DFT results

QSGW run on Na2GeO3 (sodium metagermanate) in Cmc21, No. 36 finished: computed band gap = 8.20 eV
r2SCAN run on Ca8Nb7O19(AsO7)(O2)3 in P1, No. 1 finished: mass per unit volume = 3.88 g/cm³, decomposition energy ΔEd (compound minus competing phases) = 88 meV/atom, E_coh = 5.98 eV per atom
r2SCAN run on copper magnesium gallium sulfide (CuMg2GaS4) in I-42m, No. 121 finished: mass per unit volume = 3.13 g/cm³, decomposition energy ΔEd (compound minus competing phases) = 36 meV/atom, E_coh = 3.89 eV per atom
r2SCAN run on Fe3O2(O2)3 in R-3m, No. 166 finished: formation energy from the elements = -0.86 eV per atom
r2SCAN run on Cu9Al27SbAs17Se18 in Pmm2, No. 25, (100) surface finished: workfunction = 4.96 eV
the study of a defect (r2SCAN, against HSE06's band edges) run on SiN2 in Pa-3, Sb on Si's site finished: ΔHf of the defect at EF = E_VBM + Eg/2 in its most favorable growth limit = 4.16 eV
r2SCAN run on yttrium zirconium germanide (YZrGe) in I4/mmm, No. 139, (001) surface finished: workfunction = 2.78 eV
r2SCAN+rVV10 run on BiCoO(AsO4) in P-1 finished: mass per unit volume = 6.74 g/cm³, decomposition energy ΔEd (compound minus competing phases) = 46 meV/atom, E_coh = 4.51 eV per atom
r2SCAN run on lanthanum palladium boride (La2Pd6B) in Fm-3m, No. 225 finished: mean specific surface energy of the Wulff polyhedron = 1.004 J/m^2, flatness of the equilibrium crystal shape = 1, elongation of the equilibrium crystal shape = 1, Wadell sphericity of the Wulff polyhedron = 0.91, E_f of a 5 nm nanoparticle = -0.605 eV per atom
r2SCAN+rVV10 run on TiGeTe6 in C2/m, No. 12, neutral v_Ge finished: M_tot(with vacancy) − M_tot(pristine) = 0.00 Bohr magnetons
HSE06 run on Bi2GeO5 in Cmc21, No. 36 finished: computed minimum direct band gap = 3.84 eV, computed Eg (with SOC) = 3.44 eV; vs experiment: Bi2GeO5 (orthorhombic, Cmc21): optical gap = 3.35 eV (powder, nanostructure, from absorption edge near 370 nm, nanosheet microflowers, UV-vis diffuse reflectance)
r2SCAN run on LiSrAl3N4 in P-1 finished: ε_elec from r2SCAN = 4.61
r2SCAN run on MgHfO3 (magnesium hafnate) in R-3, No. 148 finished: computed minimum direct band gap = 5.64 eV
r2SCAN run on HoPdSn in Pnma, neutral Sn vacancy (remark: 4f moments left out) finished: M_tot(with vacancy) − M_tot(pristine) = 0.00 Bohr magnetons
r2SCAN run on Y-Rh-Ga compound Y3Rh5Ga2 in P4/mbm, No. 127 finished: elongation of the equilibrium crystal shape = 1, flatness of the equilibrium crystal shape = 1.021, mean specific surface energy of the Wulff polyhedron = 1.52 J/m^2, E_f of a 5 nm nanoparticle = -0.658 eV per atom, Wadell sphericity of the Wulff polyhedron = 0.96
LDA run on Ba4BiS2 in Cmcm, (011) surface finished: E_surf = 0.51 J/m^2
r2SCAN run on FeB-type zirconium monogermanide, (110) surface (remark: on (110), next to Zr) finished: r2SCAN activation energy for dissociation of adsorbed H2 = 0.18 eV, DFT-r2SCAN transition-state energy for bond cleavage in H2 = -0.17 eV
r2SCAN run on sodium nickel germanide (NaNi6Ge4) in P-6m2, No. 187 finished: shear modulus μ = 51 GPa, E-modulus = 137 GPa
r2SCAN run on cubic Laves phase ZrFe2 finished: net magnetic moment μ = 1.19 μB/atom; vs experiment: net moment = 1.05 μB/atom (at 4.2 K)
RPBE run on 1T-NiTe2 in P-3m1, (0001) surface finished: energy of adsorption of OH (GGA-RPBE) = 1.00 eV, energy of adsorption of OOH (GGA-RPBE) = 4.28 eV, RPBE adsorption energy difference (OH minus OOH) = -3.276 eV
r2SCAN+rVV10 run on Sc2RuCu in P4/mmm finished: K0 = 119 GPa
HSE06 run on stannite Cu2HgGeS4 in I-42m finished: computed minimum direct band gap = 1.18 eV, computed Eg (with SOC) = 1.17 eV, mass per unit volume = 5.44 g/cm³, decomposition energy ΔEd (compound minus competing phases) = -21 meV/atom; vs experiment: density = 5.5339 g/cm³ (tetragonal, low-temperature modification, X-ray density); Cu2HgGeS4 (high-temperature orthorhombic, Pmn21): band gap = 1.6 eV
HSE06 run on strontium calcium cadmium oxide (SrCa2CdO4) in Cmmm, No. 65 finished: computed band gap = 4.04 eV
r2SCAN+U run on potassium sodium iron oxide (K2Na4Fe2O5) in P42/mnm, No. 136 finished: net magnetic moment μ = 0.00 μB/atom
r2SCAN run on niobium nickel phosphide (Nb5Ni4P4) in I4/m, No. 87 finished: shear modulus μ = 119 GPa, E-modulus = 303 GPa
r2SCAN+rVV10 run on Li2NiOF2 in P4/nmm, No. 129, (001) surface finished: EA (semi-local DFT) = 1.50 eV, ionisation energy I at the semilocal level = 3.95 eV
r2SCAN run on Zr2RuGa3 in P63/mmc, (11-20) surface finished: E_surf = 1.70 J/m^2
HSE06 with spin-orbit coupling run on Bi3InS6 in P21/m finished: computed band gap = 1.41 eV
an optimally tuned hybrid (PBE-based) run on HfSi2O6 in C2/c, No. 15 finished: optimally tuned αSR = 34.3 %, spread of the Wannier function used for tuning = 0.94 Å²
r2SCAN+U run on PbFe2(AsO4)2(OH)2 in Cc, No. 9 finished: mass per unit volume = 5.33 g/cm³, decomposition energy ΔEd (compound minus competing phases) = -12 meV/atom; vs experiment: PbFe2(AsO4)2(OH)2 (carminite, Cccm): density = 5.46 g/cm³ (X-ray cell)
r2SCAN run on chalcopyrite cadmium germanium diphosphide in I-42d, No. 122 finished: cell volume per atom = 22.4 Å³/atom; vs experiment: volume = 22.15 Å³/atom (diffraction)
r2SCAN run on Ta-Ru compound TaRu3 in P-6m2, No. 187, (10-11) surface finished: E_surf = 2.70 J/m^2